ordered Ta$_{0.5}$Nb$_{0.5}$Co$_2$ in P$\bar{6}$m2 (spins ferromagnetic) was studied in DFT (r2SCAN) (remark: doubtful: it includes the strain energy of another functional's geometry), where its enthalpy of formation equals -0.06 eV/atom.

Within PBE+D3(BJ), PtS$_3$SeSn in P3m1 (-2.4% biaxial strain in the (0001) plane) is found to have an E$_{strain}$ of 14.20 meV per atom and an average in-plane stress (tensile positive) of -4.576 GPa.

Within DFT (r2SCAN), CCaFKO$_3$ in P$\bar{6}$m2 is found to have a V/N of 14.3 Å^3/atom. Experiment gives CCaFKO3 (P-6m2) a volume of 14.34 Å³/atom (295 K, diffraction).

Within vdW-DF-cx, CuAuClI in Pmm2 is found to have a V/N of 26.9 Å^3/atom.

Within DFT (r2SCAN), Be$_3$CoCsF$_9$ in P$\bar{6}$c2 is found to have a max. atomic spin moment m$_s$ of 2.790 μ_B.

Within r²SCAN+rVV10, PbSn in R$\bar{3}$m (started as CuPt type) is found to have an enthalpy of formation of 0.10 eV/atom.

Within DFT (PBEsol), Co$_2$FeMn in P4mm (remark: doubtful) is found to have a V/N of 10.2 Å^3/atom.

Within DFT (r2SCAN), MgSSe$_2$Zn$_2$ in P3m1 (on the lattice of CdZn2SSe2) is found to have a static k value of 8.7.

Within GFN1-xTB (tight binding), ordered Al$_{0.25}$Ga$_{0.75}$As in Cc is found to have an energy relative to the Cm ordering with 42% unlike pairs of -0.232 meV per atom.

Within DFT (PBEsol), Cd3In in Immm (+1.6% uniaxial strain along [100]) (remark: doubtful) is found to have a Fermi velocity averaged over the Fermi surface of 11.98 10⁵ m/s and an E$_{strain}$ of 1.709 meV per atom.

InO$_6$Sc$_3$ in Pm (at 4 GPa) was studied in rev-vdW-DF2, where its V/N equals 12.4 Å^3/atom.

Within PET-OMat-S (machine-learned potential), O$_6$Pb$_2$ScV in P4/mmm is found to have a bulk modulus K of 143 GPa.

diopside (CaMgSi2O6) in C2/c (-2% biaxial strain in the (001) plane) was studied in MACE-MPA-0+D3(BJ) (machine-learned potential), where its V/N equals 10.8 Å^3/atom. Measurements on unstrained CaMgSi2O6 (C2/c) find a volume of 10.98 Å³/atom (diffraction).

aluminium oxide (Al$_2$O$_3$) in R3m (-3% biaxial strain in the (0001) plane) was studied in DFT (r2SCAN) (remark: without LO-TO splitting), where its maximum zone-center phonon frequency (no LO-TO splitting) equals 1008 cm-1. Experimentally, unstrained Al2O3 (corundum, R-3c) has a highest zone-centre phonon of 751 cm⁻¹ (ceramic, Raman backscattering).

AlAsGaP in Pmm2 (-1.2% biaxial strain in the (010) plane) was studied in PBE+D3(BJ), where its m$_e$* equals 0.36 mₑ.

Within MACE-MPA-0 (machine-learned potential), Li4Mg in C2/m (-3% biaxial strain in the (001) plane) is found to have a V/N of 19.5 Å^3/atom.